crystal, space group, system, method, remark, result, lab value
AlGaPAs, #156, +3% equibiaxial strain in (0001), PBEsol+D3(BJ), -, calculated VBM–CBM gap 0.79 eV, -
Sr4BaS5, I4/mmm, -, WC, -, formation energy per atom -2.40 eV atom⁻¹, -
Pd3Pt2Si4, #156, P = 10 GPa, HSE06, -, DOS near E_F (about ±0.2 eV) 0.241 states/eV per atom, -
Co2N, P42/mnm, -, PBEsol, -, average volume per atom 8.9 Å³ per atom, Co2N (Pnnm): volume 9.52 Å³/atom (diffraction)
CdNi2Sc3, #123, -, HSEsol, -, Poisson's ratio from the Hill-averaged bulk and shear moduli 0.265; polycrystalline longitudinal elastic wave velocity v_l 5.369 km/s; transverse elastic wave velocity in the polycrystal 3.035 km/s; Debye temperature (elastic) 388.9 K, -
Lu4Cu4Se7S, #44, -, WC, -, electron band mass 0.25 m_e, -
NbAlPb2O6, #225, uniaxial [110] strain of +2.4%, GLLB-SC, doubtful, electron band mass 0.71 m_e, -
C15 ZrCo2, Fd-3m, +0.5% biaxial strain in the (001) plane, PBEsol, -, softest optical mode frequency at q = 0 (negative if unstable) 104.9 cm⁻¹, -
Sn3GeO8, #47, "+1% biaxial strain parallel to (010), zero out-of-plane strain", mBJ, -, direction-averaged hole mass m_h (harmonic mean) 2.140 m_e, -
B4P3As, #121, uniaxial [001] strain of -1%, EV93, -, calculated lowest direct bandgap 1.330 eV, -
Cd5Zn3S8, #6, -, HSE06, -, average volume per atom 23.3 Å³ per atom, -
LiAuMn, #107, -, rSCAN, -, DOS near E_F (about ±0.2 eV) 0.312 states/eV per atom; average v_F 7.034 10⁵ m/s; spin polarization near the Fermi level -13.78 %; largest on-site spin moment 3.991 μB, -
Co2YCaSi, #44, -, PBEsol, -, DOS near E_F (about ±0.2 eV) 0.677 states/eV per atom; shear modulus (VRH average) 37.18 GPa; VRH Young's modulus 97.32 GPa; Poisson's ratio from the Hill-averaged bulk and shear moduli 0.309; polycrystalline longitudinal elastic wave velocity v_l 5.057 km/s; transverse elastic wave velocity in the polycrystal 2.660 km/s, -
CrN, I4/mmm, -3% uniaxial strain along [100], HSE06, doubtful, calculated VBM–CBM gap 0.80 eV, -
Cu5NiRh4, #156, -0.5% equibiaxial strain in (0001), PBEsol, doubtful, magnetic moment per atom 0.10 μ_B/atom, -
In6AlGaAs8, Amm2, -, TPSS, doubtful: the gap is so narrow that the bands may be crossed or inverted, calculated VBM–CBM gap 0.11 eV, -
WSSe, #160, -, HSE06+D3, -, total energy with respect to the P3m1 configuration with 13% unlike-atom pairs -4.563 meV per atom, -
Na4HgP2, R-3m, "+1.5% uniaxial strain along [0001], other dimensions held", PBEsol+D3(BJ), -, electron band mass 0.21 m_e, -
Tl2TaTi3C2, #156, P = 4.5 GPa, HSE06, -, calculated VBM–CBM gap 0.00 eV, -
epsilon-iron, -, 120° spin spiral, PBEsol, -, average volume per atom 9.8 Å³ per atom, "Fe (Im-3m): volume 11.64 Å³/atom (10 K, diffraction)"
Sn4AgAu, #123, -, LDA, doubtful: it includes the strain energy of another functional's geometry, relative energy vs. the Imma polymorph 3.86 meV per atom, -
Bi2RuKO6, #146, -3.6% equibiaxial strain in (0001), PBEsol, -, DOS near E_F (about ±0.2 eV) 0.475 states/eV per atom; spin polarization near the Fermi level -41.87 %; largest on-site spin moment 0.792 μB; average of the two in-plane principal stresses (tension taken as positive) -6.600 GPa, -
MgLa2SnO6, R-3, -, HSE06+BSE, doubtful, binding energy E_b of the lowest-energy direct exciton 0.748 eV; energy of the first bright exciton 5.337 eV; index of refraction n at a wavelength of 589 nm accounting for electron-hole attraction 2.057, -
Pb2SeTe, -, "sheet, on the lattice of Sn2SeTe", HSE06, doubtful, ionization potential 4.40 eV, -